According to DFT (PBEsol), Ca4Mg (I4/m) has a K0 of 20 GPa. According to Stillinger-Weber (force field), orthorhombic CdHg2SeTe2 (Cmc2_1) has a K0 of 46 GPa. At the PET-OMAD-S+D3(BJ) (machine-learned potential) level, rhombohedral trizinc divanadate (R-3m) shows a K0 of 137 GPa. In the lab, Zn3V2O8 (Cmce) shows a bulk modulus of 115 GPa (powder, high-pressure XRD to 15 GPa). At the DFT (PBEsol) level, orthorhombic K2LiAlP2 (Ibam) shows a K0 of 31 GPa. At the MACE-MPA-0 (machine-learned potential) level, orthorhombic TaNbW2Co12 (Fmm2) shows a K0 of 235 GPa. At the PET-OMat-S (machine-learned potential) level, orthorhombic Hf2TiNi2 (Immm) shows a K0 of 134 GPa. According to SevenNet-l3i5 (machine-learned potential), tetragonal CaNb2Ru3 (P4/mmm) has a K0 of 120 GPa. At the DFT (r2SCAN) level, monoclinic AuCu6In2 (C2/m) shows a K0 of 127 GPa. At the DFT (PBEsol) level, tetragonal CrRh (P4/mmm) shows a K0 of 291 GPa. According to PET-OMAD-S (machine-learned potential), Sc4Zr (I4/m) has a K0 of 58 GPa. According to DFT (r2SCAN), rhombohedral Cs3Rb2CuBiSb (R3m) has a K0 of 14 GPa. According to PET-OMAD-S (machine-learned potential), orthorhombic LaIrAl (Pnma) has a K0 of 101 GPa. At the PET-OMat-S (machine-learned potential) level, trigonal Co6Ni7Cu (P3m1) shows a K0 of 181 GPa. At the PET-OMat-S (machine-learned potential) level, orthorhombic Ba2PtSi (Amm2) shows a K0 of 38 GPa. According to DFT (PBEsol), hexagonal CaZnGe (P-6m2) has a K0 of 56 GPa. According to DFT (r2SCAN), monoclinic La4Pd4ZnSn3 (Pm) has a K0 of 77 GPa. At the DFT (PBEsol) level, monoclinic Mg2Sc2MnS6 (C2/m) shows a K0 of 66 GPa. At the PET-OMAD-S (machine-learned potential) level, tetragonal HfTiZr6Pd4 (I4mm) shows a K0 of 125 GPa. At the PET-OMat-S (machine-learned potential) level, Fe3CoPd4Mn4Ni4 (P2/m) shows a K0 of 102 GPa. At the DFT (PBEsol) level, BaCuAlSi2 (I-4m2) shows a K0 of 79 GPa. According to PET-MAD-S 1.6 (machine-learned potential), tetragonal Cd3Zn2Te5 (I-4m2) has a K0 of 41 GPa. According to DFT (PBEsol), tetragonal SrMg2Rh2 (P4/mbm) has a K0 of 80 GPa. At the PET-MAD-S 1.6 (machine-learned potential) level, cubic YZrZn2 (Fm-3m) shows a K0 of 75 GPa. At the DFT (PBEsol) level, orthorhombic Sc3Cu2Ga9 (Immm) shows a K0 of 94 GPa.